First-principles data

crystal; symmetry; case; lab value; method; calculated band gap [eV]
Ba₂CaGeTe₄; P2/m; -; -; HSE06; 2.3
Sr4Ag2N; I4/mmm; -; -; HISS; 0.0
ordered Mg₀.₂₅Cd₀.₇₅S; R3m; -; -; HSE06; 2.5
ordered Ti₀.₇₅Zr₀.₂₅C; P6̄m2; -; -; rSCAN; 0.0
SnSi₄O₉; C2; -; -; WC; 3.4
MgCd₂Be₂Te₅; I4̄m2; -; -; r2SCAN0; 3.4
ordered Mg₀.₇₅Zn₀.₂₅O; Pm3̄m; -; -; HSE06; 4.2
K₂RbNbO₄; I4̄; -; -; HSE06; 5.0
Cd₂Zn₄S₃Se₃; P3m1; (101̄0) plane strained biaxially by +0.5%; -; HSE06; 1.7
VTl₂F₄; I4/mmm; -; -; PBEsol+DMFT; 2.8
Hf₂TiRh; P4/mmm; -; -; PBEsol; 0.0
ordered Sc₀.₆Al₀.₄N; R3̄m; -; -; GW (G0W0@r2SCAN); 1.6
Ca₃BBiO₃; P6₃/mmc; using the Ca₃BSbO₃ cell parameters; -; HSE06; 2.7
Nb₈Au; I4/mmm; -; -; LDA; 0.0
Ir2PtCuAl4; C222; -; -; HSE06; 0.0
ZrWV₂; Fm3̄m; -; -; LDA; 0.0
CdZnSnSe₄; I4̄; (001) plane strained biaxially by -1%; -; HSEsol; 1.7
FePtNi₁₀; C2/m; uniaxial [010] strain of -2.4%; -; HISS; 0.0
K₂TlI₃; Immm; -; -; optB86b-vdW; 3.3
yttrium orthovanadate (YVO₄); P4/nbm; -; YVO4 (zircon, I41/amd): band gap 3.8 eV (single crystal, optical absorption and reflectance); LDA; 2.1
ordered Sc₀.₇₅In₀.₂₅N; Cmmm; -; -; DSH; 2.0
Pt₂CuIn; Pmmm; -; -; HISS+SOC; 0.0
HfNbVN₃; P312; -; -; HISS; 0.0
L12 PtNi₃; Pm3̄m; +2% equibiaxial strain in (110), other strain components zero; -; r²SCAN; 0.0
Cs₂Rb₃AgO₂Te; Pmm2; -; -; PBEsol; 1.2
ordered Mg₀.₅Zn₀.₅O; P3̄m1; -; Mg0.5Zn0.5O (alloy): band gap 4.5 eV (film, metastable solid solution); PBE0; 4.4
K₄InI₃Br₂; C2/m; uniaxial [010] strain of +1%; -; DD-r2SCANH; 4.7
ferroelectric lithium niobate; -; uniaxial [0001] strain of -1.2%; unstrained LiNbO3 (R3c): band gap 4.09 eV (UV absorption edge); GW (G0W0@HSE06); 5.6
CuAl₅; P1̄; -; -; HSE06; 0.0
ordered SnSe₀.₇₅Te₀.₂₅; Cmmm; -; -; HSE06; 0.0
ordered Cd₀.₅Hg₀.₅Te; Pmn2₁; pressure: 1 GPa; -; HISS; 1.1
BaCu; Cmcm; using the BaZn cell parameters; -; HSE06; 0.0